First-principles data

Calculations on TaV4Ga3 (Immm) with PET-OMat-S (machine-learned potential) yield a mean atomic volume of 14.6 Å^3/atom.
Calculations on trigonal SrAl2H2 (P-3m1, No. 164) with PBEsol yield a mean atomic volume of 16.0 Å^3/atom. As measured, SrAl2H2 (P-3m1) has a volume of 16.75 Å³/atom (diffraction).
With PBEsol, we obtain for hexagonal BaCaP2 (P-6m2, No. 187) a mean atomic volume of 28.0 Å^3/atom.
With PBEsol, we obtain for orthorhombic MnAu5Ni6 (Pmm2, No. 25) a mean atomic volume of 13.5 Å^3/atom.
Calculations on monoclinic Mo5Al (C2/m, No. 12) with OFR2 yield a mean atomic volume of 15.3 Å^3/atom.
Calculations on trigonal PtNi5 (P-3m1, No. 164) with PET-OMat-S (machine-learned potential) yield a mean atomic volume of 11.9 Å^3/atom.
Calculations on BaSnO3 (R-3c) with MACE-MPA-0+D3(BJ) (machine-learned potential) yield a mean atomic volume of 14.4 Å^3/atom. In the lab, BaSnO3 (Pm-3m) shows a volume of 13.87 Å³/atom (diffraction).
With SevenNet-l3i5 (machine-learned potential), we obtain for monoclinic ZrNb2MoB4 (C2/m, No. 12) a mean atomic volume of 12.7 Å^3/atom.
Calculations on orthorhombic ZrTiNb2Ge2 (Fmm2, No. 42) with MACE-MPA-0 (machine-learned potential) yield a mean atomic volume of 18.1 Å^3/atom.
Calculations on monoclinic MgCdZnTe3 (Cm, No. 8) with r2SCAN yield a mean atomic volume of 32.4 Å^3/atom.
Calculations on orthorhombic Cd2STe (Pmc2_1, No. 26) with HSE06 yield a mean atomic volume of 30.1 Å^3/atom.
With PET-OMat-S (machine-learned potential), we obtain for tetragonal MoWRh6Al4 (I4/mmm, No. 139) a mean atomic volume of 13.9 Å^3/atom.
With PBEsol, we obtain for orthorhombic MoNi7 (Amm2, No. 38) a mean atomic volume of 10.9 Å^3/atom.
Calculations on monoclinic Sc2Ti2Ni8AlGa3 (Cm, No. 8) with r2SCAN yield a mean atomic volume of 13.7 Å^3/atom.
With rev-vdW-DF2, we obtain for monoclinic NbW2SSe5 (Cm, No. 8) a mean atomic volume of 20.5 Å^3/atom.
With EAM (force field), we obtain for tetragonal MgAu2Al (I4/mmm, No. 139) (remark: doubtful: it relaxed to a cell whose proportions differ from the given one's by over 8%) a mean atomic volume of 18.2 Å^3/atom.